According to DFT (PBEsol), GaAl7P8 (space group Pm) (uniaxially strained by -1% along [010]) has a V/N of 20.3 Å3/atom.
According to rev-vdW-DF2, WMo3Se2Te6 (space group Cm) (-1.5% [010] uniaxial strain, lateral dimensions fixed) has a hole effective mass (harmonic mean over directions) of 2.523 m_e, a strain energy per atom of 2.578 meV per atom and a tension-positive uniaxial stress of -2.211 GPa.
At the PBE+D3(BJ) level, TaPtTe4 (space group P2/m) shows a V/N of 26.0 Å3/atom.
At the DFT (PBEsol) level, MnCoPd2 (space group Pmmm) (biaxially strained by +1.2% in the (100) plane) shows a mean density of states in a window of roughly ±0.2 eV centred on E_F of 0.860 states/eV per atom, an average Fermi velocity of 3.040 10⁵ m/s, a spin polarization near the Fermi level of -62.98 % and a maximum spin magnetic moment on a single atom of 3.763 μ_B.
At the DFT (PBE) level, NiCu (space group P-6m2) (remark: doubtful) shows a mean density of states in a window of roughly ±0.2 eV centred on E_F of 0.897 states/eV per atom.
At the r²SCAN+rVV10 level, SnGeO2 (space group P4mm) shows a hole effective mass (harmonic mean over directions) of 1.097 m_e.
According to AM05, Ge3S2Se (space group P-3m1) has a C44 of 69.24 GPa, a VRH Poisson's ratio of 0.200, a longitudinal wave velocity of the polycrystalline aggregate of 5.153 km s⁻¹, a v_t (polycrystal) of 3.157 km s⁻¹ and a Θ_D (elastic) of 379.4 K.
At the HSE06@PBE level, Zn2SnGeO6 (space group R3) shows a computed direct band gap of 3.245 eV.
According to DFT (PBEsol), Cs2LiGaI6 (space group P4/mmm) has a theoretical density of 4.788 g/cc, a nearest-neighbor distance averaged over all atoms of 3.025 Å, an a-axis lattice constant of 5.753 Å, a unit-cell parameter c of 11.57 Å and a mean distance between the gallium site and the 6 closest atoms of 2.806 Å.
In experiments on unstrained CrVO4 (orthorhombic CrVO4-type (phase III), Cmcm), the band gap is 2.62 eV (powder, 300 K, optical absorption). At the hybrid DFT (HSE06) level, orthorhombic CrVO4 (space group Cmcm) (-1.5% uniaxial strain along [001], other dimensions held) shows a computed E_g of 3.09 eV.
At the SevenNet-l3i5 (machine-learned potential) level, Ta2NbPSe10 (space group Pmm2) shows an enthalpy of formation of -0.28 eV per atom.
When Si2N2O (Cmc21) at ambient pressure is measured, the volume is 11.70 Å³/atom (diffraction). According to PET-OMAD-S (machine-learned potential), sinoite (disilicon dinitride oxide) (under 5 GPa pressure) has a V/N of 11.4 Å3/atom.